DFT results

At the r2SCAN+D3(BJ)-ATM level, a sheet of ZrTiI4 shows an E$_{vac}$ − E$_{VBM}$ of 4.31 eV.

According to DFT-HSE06, Y$_7$AuO$_{12}$ (space group P1) (intermediate pair) has a calculated max. energy gap near E$_F$ of 3.382 eV and a calculated gap between the highest occupied and lowest unoccupied levels of 3.382 eV.

At the DFT-PBEsol level, a neutral S vacancy defect in RbEuS$_2$O$_8$ (space group C2/c) (supercell size: 48 atoms, reference: pure elements) shows an E$_{form}$ of 9.33 eV.

At the PET-MAD-S 1.6 (machine-learned potential) level, Hf$_2$Pt$_3$Pd (space group P4mm) shows an elastic stiffness constant C$_{44}$ of 69.74 GPa and a Poisson's ratio (Voigt–Reuss–Hill average) of 0.369.

According to BEEF-vdW, Hf3SiC (space group Cmcm) (remark: doubtful: it includes the strain energy of another functional's geometry) has a formation energy of -0.81 eV per atom.

According to DFT-r2SCAN, Y$_3$Ge$_4$ (space group Cmcm) has an average volume per atom of 22.1 Å^3/atom.

At the DFT-HSE06 level, a neutral Au vacancy defect (site 2 of 5) in TaAu$_5$ (space group Amm2) (36-atom supercell, Ta-rich conditions) (remark: doubtful: it includes the strain energy of another functional's geometry) shows an E$_{form}$ of 1.17 eV.

According to BEEF-vdW, a neutral Zn-on-Pt antisite in RhPt2Zn (space group Cmmm) (32-atom cell, from the pure elements) (remark: doubtful: it includes the strain energy of another functional's geometry) has an E$_{form}$ of -0.21 eV.

According to DFT (LDA), the (100) surface of AgIn2PSe2 (space group I-4m2) (8.4 Å film) (remark: doubtful: it includes the strain energy of another functional's geometry) has an E$_{surf}$ of 0.56 J/m2.

According to r2SCAN+D3(BJ), a Sb atom occupying a Se lattice site (4-fold site) in Te$_3$Se$_4$ (space group C2/m) (1 in every 20 substituted) has a cell length a of 12.82 Å, a cell length b of 3.898 Å, a lattice parameter c of 9.368 Å, a mean dopant-site bond length (CN = 4) of 2.944 Å and a change in cell volume per atom of 2.592 %.

At the r2SCAN+D3(BJ) level, Au2AlGaGe2Se8 (space group C2) (remark: doubtful) shows a hole effective mass (harmonic mean over directions) of 1.313 m0.

According to DFT-r2SCAN, K$_2$IrO$_4$ (space group C2/m) has a net spin moment of 0.14 μ_B/atom.

According to DFT-HSE06, Ca2V2O7 (space group C2/m) has a calculated bandgap energy of 4.91 eV. In the lab, Ca2V2O7 (P-1) shows a band gap of 2.67 eV (powder, UV-visible absorption edge).

According to DFT-HSE06, the (100) surface of BeCdSe2 (space group Pna21) (6.7 Å film) has a calculated lowest direct bandgap of 3.008 eV.

According to mBEEF, a neutral F interstitial in HPbOI (space group C2/m) (32-atom cell, from the pure elements) (remark: doubtful: it includes the strain energy of another functional's geometry) has an E$_{form}$ of -1.12 eV.

According to DFT-PBEsol, Sc9SbGe6 (space group P-31m) (far pair) has a density of states within about 0.4 eV of the Fermi energy of 0.687 states/eV per atom and a pair association energy (negative favors association) of 0.428 eV.

According to DFT-r2SCAN, Cu$_6$TaVTe$_8$ (space group P-4m2) has a formation energy of -0.32 eV per atom.

At the DFT-r2SCAN level, a neutral Mn vacancy (next to 8 Al and 6 Mn) in Mn3FeAl4 (space group P4/mmm) (32-atom cell) (remark: doubtful) shows a density of states within about 0.4 eV of the Fermi energy of 0.618 states/eV per atom, a spin polarization near E$_F$ of -30.09 %, a net μ$_{spin}$ per cell of 30.52 μ_B and a maximum atom-resolved spin moment of 2.950 μ_B.

At the DFT-PBEsol level, a (010)-oriented surface of GaAlPSb (space group Cm) (film thickness 6.1 Å) shows a conduction band minimum below the vacuum level of 4.60 eV.

According to DFT-HSE06, the (100) surface of AgNiO2 (space group C2/m) (10.4 Å film) has a calculated bandgap energy of 1.14 eV.

At the r2SCAN+D3(BJ) level, a neutral In vacancy defect (site 3 of 4) in In$_4$Ga$_4$Se$_7$Te (space group Pm) (calculated in a cell of 32 atoms) shows an average nearest-neighbor outward relaxation at the defect site of -0.348 Å and a maximum host-atom displacement Δr$_{max}$ of 1.197 Å.

According to HSEsol, a neutral Hf vacancy defect (site 2 of 2) in Hf$_2$ZrVSe$_8$ (space group P2/m) (calculated in a cell of 24 atoms) has a net μ$_{spin}$ per cell of 2.685 μ_B and a maximum atom-resolved spin moment of 1.698 μ_B.

According to r2SCAN+SOC, a neutral Si-on-Ga antisite defect in V$_5$Ga$_2$Si (space group Fmmm) (supercell size: 32 atoms, reference: pure elements) (remark: doubtful: it includes the strain energy of another functional's geometry) has an E$_{form}$ of -1.10 eV.

According to r2SCAN+D3(BJ), Sb3As5Se12 (space group Pm) has a formation energy of -0.16 eV per atom.